Calculated properties

Crystal & Space group & experiment & Theory & Remark & Result \\
\hline
CInZr$_2$ MAX phase & - & a = 3.34, c = 14.91 Å (MAX phase) & r²SCANh & - & a 3.358 Å; cell length c 15.009 Å \\
olivine-type lithium magnesium orthophosphate & - & a = 10.147, b = 5.909, c = 4.692 Å (diffraction, on the paper's own axes) & PBE+D3 & - & a 10.127 Å; unit-cell parameter b 5.895 Å; cell length c 4.685 Å \\
M-type hexaferrite SrM & - & a = 5.876 Å (magnetoplumbite) & B3LYP & - & a 5.921 Å; cell length c 23.267 Å \\
GaPd$_2$Zr & Fm-3m & a = 6.375 Å (polycrystal, powder XRD) & B3LYP & - & a 6.501 Å \\
α-dibismuth tritelluride & - & a = 4.384, c = 30.45 Å (rhombohedral, X-ray powder diffraction) & HSE06 & - & a 4.387 Å; cell length c 32.724 Å \\
bismuth tetrathiophosphate & Ibca & a = 10.601, b = 11.112, c = 19.661 Å (diffraction, on the paper's own axes) & r²SCAN+rVV10 & - & a 11.058 Å; unit-cell parameter b 10.600 Å; cell length c 19.535 Å \\
Cs$_2$Ge$_3$MgSe$_8$ & P2$_1$2$_1$2$_1$ & a = 7.663, b = 12.724, c = 17.772 Å (293 K, diffraction, on the paper's own axes) & r²SCAN+D4 & - & a 7.707 Å; unit-cell parameter b 12.834 Å; cell length c 17.840 Å \\
BeBr2 & Ibam & a = 5.569, b = 10.405, c = 5.543 Å (diffraction, on the paper's own axes) & B3LYP & it relaxed far from the starting structure & a 9.655 Å; unit-cell parameter b 17.623 Å; cell length c 5.656 Å \\
Al$_2$Os & I4/mmm & a = 3.162, c = 8.302 Å (MoSi2 type) & r²SCAN+D4 & - & a 3.149 Å; cell length c 8.287 Å \\
GdIr$_2$ & Fd-3m & a = 7.55 Å (C15 Cu2Mg type) & optB86b-vdW & - & a 7.562 Å \\
calcium tetraborate & P2$_1$/c & - & BEEF-vdW & - & a 7.941 Å; unit-cell parameter b 9.957 Å; cell length c 14.596 Å; angle between the a and c axes 120.85 degrees \\
Y3Fe5O12 & Ia-3d & a = 12.376 Å (garnet, 0 K) & revPBE+D3 & - & a 12.365 Å \\
Nd$_4$InSbS$_9$ & P4$_3$2$_1$2 & a = 10.072, c = 27.829 Å (293 K, diffraction) & LAK & - & a 10.354 Å; cell length c 28.366 Å \\
antifluorite dilithium telluride & Fm-3m & a = 6.517 Å (antifluorite) & rVV10 & - & a 6.536 Å \\
Al$_4$W & Cm & - & LAK & - & a 5.254 Å; unit-cell parameter b 17.728 Å; cell length c 5.214 Å; angle between the a and c axes 99.79 degrees \\
orthorhombic perovskite terbium scandate & - & a = 5.723 Å (Pbnm b, on the paper's own axes) & BEEF-vdW & - & a 5.769 Å; unit-cell parameter b 8.011 Å; cell length c 5.488 Å \\
AlZr$_3$ & Pm-3m & a = 4.372 Å (Cu3Au type) & r2SCAN & - & a 4.377 Å \\
magnesium ditantalate & P4$_2$/mnm & a = 4.713, c = 9.187 Å (trirutile) & revPBE+D3 & - & a 4.741 Å; cell length c 9.217 Å \\
L12 HfRh$_3$ & - & a = 3.911 Å (Cu3Au type) & PBE0 & - & a 3.904 Å \\
C14 CaMg$_2$ & - & a = 6.2, c = 10.2 Å (C14) & vdW-DF-cx & - & a 6.226 Å; cell length c 10.002 Å \\
anti-CdI2-type ditantalum carbide & - & a = 3.094, c = 4.918 Å & r²SCAN-L & - & a 3.118 Å; cell length c 4.955 Å \\
KO$_6$Os$_2$ & Fd-3m & a = 10.099 Å (β-pyrochlore) & BEEF-vdW & - & a 10.213 Å \\
rock salt thorium monosulphide & - & a = 5.685 Å (NaCl type, 298 K) & PBEsol & - & a 5.654 Å \\
Ba$_5$In$_4$S$_7$Te$_4$ & Imm2 & a = 4.376, b = 39.11, c = 7.345 Å (293 K, diffraction, on the paper's own axes) & HSEsol & - & a 4.353 Å; unit-cell parameter b 38.822 Å; cell length c 7.316 Å \\
filled skutterudite LaRu$_4$Sb$_{12}$ & - & a = 9.27 Å (filled skutterudite) & LDA & - & a 9.206 Å \\
1T-platinum disulphide & - & a = 3.543, c = 5.039 Å (Cd(OH)2 type, 293 K, X-ray powder diffraction) & PBEsol & - & a 3.570 Å; cell length c 4.798 Å \\
gray arsenic & R-3m & a = 3.76, c = 10.55 Å (α (A7), hexagonal axes) & B3LYP & it relaxed far from the starting structure & a 3.648 Å; cell length c 25.454 Å \\
orthorhombic platinum monosilicide & Pnma & a = 5.93 Å (oP8, on the paper's own axes) & revPBE & - & a 5.675 Å; unit-cell parameter b 3.646 Å; cell length c 6.012 Å \\
PtCu3 & Pm-3m & a = 3.717 Å (cubic) & OFR2 & - & a 3.666 Å \\
rubidium metaborate & R-3c & a = 13.21, c = 7.78 Å & HSEsol & - & a 13.060 Å; cell length c 7.703 Å \\
monoclinic thallium gallium selenide & - & a = 10.772, b = 10.771, c = 15.636 Å (monoclinic layered, literature crystal structure, on the paper's own axes) & PBE0 & - & a 10.936 Å; unit-cell parameter b 10.866 Å; cell length c 16.000 Å; angle between the a and c axes 99.55 degrees \\
NiSc & Pm-3m & a = 3.171 Å (polycrystal, X-ray diffraction) & optB88-vdW & - & a 3.150 Å \\